First-principles data

Calculations on Bi<sub>2</sub>InGaO<sub>6</sub> (space group #146) with SevenNet-0 (machine-learned potential) yield a bulk modulus of 136 GPa.
With DFT (PBEsol), we obtain for Mn<sub>2</sub>IrAu (space group #123) (remark: not the ground state) a bulk modulus of 132 GPa.
Calculations on CsLiBr<sub>2</sub> (space group #129) with PET-OMat-S (machine-learned potential) yield a bulk modulus of 14 GPa.
With MACE-MPA-0 (machine-learned potential), we obtain for Rh<sub>3</sub>Ni<sub>2</sub> (space group #12) a bulk modulus of 238 GPa.
Calculations on ScBS<sub>2</sub>O (space group #9) with DFT (PBE) yield a bulk modulus of 84 GPa.
Calculations on Co<sub>2</sub>Ni<sub>2</sub>Al<sub>3</sub>In (space group #107) with PET-OMat-S (machine-learned potential) yield a bulk modulus of 152 GPa.
Calculations on Ru (space group Fm-3m) with DFT (PBE) yield a bulk modulus of 308 GPa. When Ru (hcp, P63/mmc) is measured, the bulk modulus is 319.1 GPa (powder, 300 K, XRD compression curve to 151 GPa).
Calculations on Ag<sub>2</sub>GaAlO<sub>4</sub> (space group #164) with DFT (PBE) yield a bulk modulus of 145 GPa.
Calculations on Li<sub>3</sub>Mg<sub>5</sub> (space group #229) with MEAM (force field) yield a bulk modulus of 20 GPa.
With RPBE, we obtain for SnSi (space group F-43m) a bulk modulus of 52 GPa.
Calculations on ZnCd<sub>4</sub>S<sub>4</sub>Se (space group #8) with Stillinger-Weber (force field) yield a bulk modulus of 63 GPa.
Calculations on TaV<sub>3</sub>P<sub>4</sub> (space group #8) with SevenNet-l3i5 (machine-learned potential) yield a bulk modulus of 181 GPa.
Calculations on Bi<sub>4</sub>O<sub>4</sub>TeSe (space group #65) with DFT (r2SCAN) yield a bulk modulus of 83 GPa.
With MACE-MPA-0 (machine-learned potential), we obtain for MgZn<sub>4</sub>O<sub>5</sub> (space group #44) a bulk modulus of 127 GPa.
Calculations on BeSiP2 (space group R3m) with PET-OMAD-S (machine-learned potential) yield a bulk modulus of 90 GPa.
With PET-OMAD-S (machine-learned potential), we obtain for Rb<sub>2</sub>AgBiBr<sub>6</sub> (space group #123) a bulk modulus of 22 GPa.